With r2SCAN, we obtain for the (001) surface plane of CoCu₂ in No. 139 (22.0 Å thick) a net spin moment of 0.6 Bohr magnetons per atom.
Calculations on a neutral missing silicon atom (v_{Si}) in GeSi₄ in No. 88 (40-atom host supercell) with r2SCAN yield an average outward displacement of the defect's nearest neighbors of -0.268 Å and a largest atomic shift in the host crystal of 0.379 Å.
With HSE06, we obtain for a neutral aluminum-on-titanium antisite defect (Al_{Ti}) in Ti₆Ir₇Al₁₆ in No. 225 (29-atom simulation cell, with respect to the elemental phases) (remark: doubtful: it includes the strain energy of another functional's geometry) a formation energy of 0.0 eV.
With MACE-MPA-0 (machine-learned potential), we obtain for scandium substituting for tantalum (Sc_{Ta}) in TaVMo₆ in No. 123 (1 in every 4 substituted) a substitutional energy of 0.7 eV.
Calculations on NiI3 in R-3 with HSE06+D3(BJ) (remark: doubtful: it includes the strain energy of another functional's geometry) yield a ΔHf of -0.6 eV per atom.
With PBEsol, we obtain for stannite-type Cu₂MnGeSe₄ a unit-cell parameter a of 5.610 Å and a cell length c of 10.98 Å.
Calculations on a neutral missing scandium atom (v_{Sc}) in Mg₂Sc₃Pd₃ in No. 193 (32-atom simulation cell, with respect to the elemental phases) with r²SCAN+SOC (remark: doubtful: it includes the strain energy of another functional's geometry) yield a formation energy of 2.8 eV.
With PBEsol, we obtain for a neutral germanium-on-tin antisite defect (Ge_{Sn}) in Hf₂SnGeO₈ in No. 47 (48-atom simulation cell, with respect to the elemental phases) a formation energy of -0.1 eV.
Calculations on Ca₂PtAl₃ in No. 166 with r2SCAN yield a DOS within ~0.4 eV of EF of 0.415 states/eV per atom.
With r2SCAN, we obtain for SnSbO2Cl in Cmcm (remark: doubtful) a direction-averaged hole mass mh (harmonic mean) of 0.865 m_0.
With PBEsol, we obtain for a neutral In-on-Sb antisite (site 3 of 6) in In3Ga4AsSb6 in Cm (42-atom cell, from the pure elements) (remark: doubtful) a formation energy of 1.2 eV.
With GAM, we obtain for Pb5Sn2Se7 in C2/m a calculated widest gap in the density of states around EF of 0.408 eV and a calculated energy gap between occupied and unoccupied states of 0.408 eV.
Calculations on WCoPt₂ in No. 139 with PBEsol (remark: without LO-TO splitting) yield a highest-frequency Γ mode without LO–TO splitting of 209 cm⁻¹.
Calculations on 12H polytype of cadmium diiodide in No. 164 with HSE06+D3 yield a calculated band gap of 3.3 eV. When CdI2 (P63mc) is measured, the band gap is 3.47 eV (an indirect gap, at an unstated temperature, from the absorption edge).
With HSE06, we obtain for a neutral missing fluorine atom (v_{F}) in AlSeO₄F in No. 2 (28-atom simulation cell, with respect to the elemental phases) (remark: doubtful: the cell, or its vacuum, may be too small for this result) a formation energy of 5.8 eV.
With MS1, we obtain for Y₂HfN₃ in No. 139 a DOS within ~0.2 eV of EF of 0.177 states/eV per atom.